Simulation summary

| formula | symmetry | case | method | remark | result | experiment |
|---|---|---|---|---|---|---|
| ordered CsCl0.8I0.2 | P4/mmm, No. 123 | - | PBE | - | lowest ω_opt(Γ) (< 0 if imaginary) -30.40 1/cm | - |
| K2AgFeF6 | Fm-3m, No. 225 | - | LDA | - | calculated band gap E_g 0.20 eV | - |
| CsAgPb2Br6 | P4/mmm, No. 123 | - | PET-OMAD-S (machine-learned potential) | - | lowest ω_opt(Γ) (< 0 if imaginary) -72.88 1/cm | - |
| Au9InSn2 | P2, No. 3 | +3.6% biaxial strain in the (001) plane | r2SCAN | - | longest In–X distance (X = first-shell neighbor) 3.235 Å; relative change in the (001) interplanar spacing -5.321 % | - |
| MgSnN2 | P3m1, No. 156 | -2% biaxial strain in the (0001) plane | PBE | - | lattice parameter a 3.384 Å; lattice constant c 5.666 Å; ρ 5.055 g/cm3; mean nearest-neighbor separation 2.050 Å; minimum first-shell distance around Sn 2.004 Å; longest Sn–X distance (X = first-shell neighbor) 2.138 Å | - |
| MnFe2Co | P2/m, No. 10 | +1% biaxial strain in the (001) plane | LDA | - | total magnetic moment per atom 1.91 Bohr magnetons per atom | - |
| HfNbO4 | P-4m2 | -1% uniaxial strain along [001] | PBEsol | - | calculated band gap E_g 0.00 eV | - |
| Zr2CO | Imma | - | PBEsol | - | calculated band gap E_g 0.00 eV | - |
| 1T-MnO2 | - | - | PBE+D3(BJ) | - | maximum local spin moment 2.850 μ_B; energy per atom referenced to the Pnma structure 40.78 meV/atom | MnO2 (rutile, P42/mnm): ordered moment = 2.34 μB (for Mn, neutron scattering) |
| InGa3P3As | P3m1, No. 156 | - | PBEsol | - | Hill-averaged shear modulus G_H 43.00 GPa; Young's modulus (Voigt–Reuss–Hill average) 108.2 GPa; elastic stiffness c11 135.7 GPa; elastic stiffness c12 48.42 GPa; elastic stiffness c13 34.72 GPa | - |
| ordered CuS0.5Se0.5 | P3m1, No. 156 | - | vdW-DF2 | - | near-Fermi-level density of states (DOS, window half-width ≈ 0.4 eV) 0.304 states/eV per atom | - |
| V2W3C2N3 | Pm, No. 6 | - | CHGNet 0.3.0 (machine-learned potential) | - | V/N 9.8 A^3/atom | - |
| RuNbO4 | Cmmm | - | LDA | - | total magnetic moment per atom 0.12 Bohr magnetons per atom | - |
| PbCd2Te3 | Imm2, No. 44 | - | PBEsol | - | V/N 37.7 A^3/atom | - |
| ScGaAl2N4 | P-42m, No. 111 | - | PBEsol | - | effective mass of electrons 0.31 m0 | - |
| BaTiO3 | Amm2, No. 38 | +1.5% uniaxial strain along [001], other dimensions held | PBEsol | without LO-TO splitting | highest optical phonon frequency at Γ 536 1/cm | unstrained BaTiO3 (Amm2): highest zone-centre phonon = 532 cm⁻¹ (Raman scattering) |
| rutile SnO2 | P42/mnm, No. 136 | +0.75% uniaxial strain along [100] | SevenNet-l3i5 (machine-learned potential) | without LO-TO splitting | highest optical phonon frequency at Γ 721 1/cm | unstrained SnO2 (rutile, P42/mnm): highest zone-centre phonon = 779.2 cm⁻¹ (powder, Raman) |
| NaGdO2 | I41/amd, No. 141 | - | PBE | - | total magnetic moment per atom 1.75 Bohr magnetons per atom | - |
| LaGe | Pnma | - | r2SCAN | - | ΔH_f -0.94 eV per atom | - |
| CdHg2Zn5S8 | Pm, No. 6 | - | RPBE | - | calculated band gap E_g 1.27 eV | - |
| Sn2Ge2SeTe3 | Pm, No. 6 | - | rev-vdW-DF2 | - | calculated band gap E_g 0.16 eV | - |
| InGaSSe | R3m | +3% uniaxial strain along [11-20] | MACE-MPA-0+D3(BJ) (machine-learned potential) | - | strain-induced change in total energy 5.124 meV/atom; stress along the uniaxial loading direction (positive for tension) 2.047 GPa | - |
| SnGeSeTe | - | atomically thin sheet | HSE06@PBE | doubtful | valence band maximum below the vacuum level 4.86 eV | - |
| wurtzite CdS | P63mc | +6.75% shear strain between [11-20] and [0001] | PBE+D3(BJ) | - | lowest ω_opt(Γ) (< 0 if imaginary) 38.04 1/cm | - |